Simulation summary

LiN3 [C2/m] | HSE06 hybrid DFT | B (HSE06) 35 GPa | shear modulus calculated with the HSE06 hybrid functional 14 GPa | HSE06 Young's modulus 36 GPa; vs measured: bulk modulus = 19.1 GPa (equation of state)
LuYCo₄ [#216], transition: Curie | r²SCAN linear response, Monte Carlo | Curie temperature from linear response 696 K
Y₂HfO₅ [#15] | HSE06 hybrid DFT | calculated direct gap Eg^dir 5.23 eV | calculated band gap with SOC 5.23 eV
FeB2O4 [I-42d] | HSE06, on the structure from r²SCAN+U, of the electrons alone, at long wavelengths | index of refraction 1.737 | birefringence δ 0.020
Na₁₄Cu₇Ti₅Sn₂O₂₈ [#10] | r²SCAN+U (remark: the magnetic order is undecided) | maximum local magnetic moment 0.68 Bohr magnetons | magnetisation μ0M 0.13 T | energy gain of the FM state over the most stable alternative spin configuration -1 meV per magnetic atom
ordered RuSe₁.₅S₀.₅ [#148] | r²SCAN+rVV10 | magnetization M 0.0 Bohr magnetons per atom
Mg₂Zn₅Al₂O₁₄H₁₄Br₄Cl₂F₄ [#2] | an independent-particle absorption spectrum (r²SCAN+rVV10, shifted to HSE06's gap) | calculated absorption onset relative to the band gap 0.12 eV | double refraction for 589 nm light 0.845
Ge₃Si₃As [#62] | r2SCAN meta-GGA | bulk modulus K 72 GPa
LiTi3N4 [Pm-3m], spin-orbit: if heavy | r2SCAN meta-GGA | lowest principal value of ρe-ph at 300 K from r2SCAN with any correction for spin-orbit interaction 23.76 uOhm cm | r2SCAN electrical resistivity anisotropy ratio (max/min, including any SOC correction) 1.00 | ρph(77 K) from Ziman's formula (r2SCAN, with any SOC correction) 1.33 uOhm cm | phonon-limited TCR at 300 K (r2SCAN, including any SOC correction) 0.491 % per K | electron mean free time in the Drude model at 300 K 9.0 fs | Drude plasma frequency calculated with r2SCAN 4.79 eV
(NO)(SO₂)(BF₄) [#2] | rev-vdW-DF2 | crystallographic density Dx 1.94 g/cm3 | energy relative to competing phases 93 meV/atom
Au₃Be₄ [#148] | revTPSS | E_form -0.1 eV/atom
Ca2Mo2C3 [C2/m] | DFT (PBEsol) | bulk modulus K 106 GPa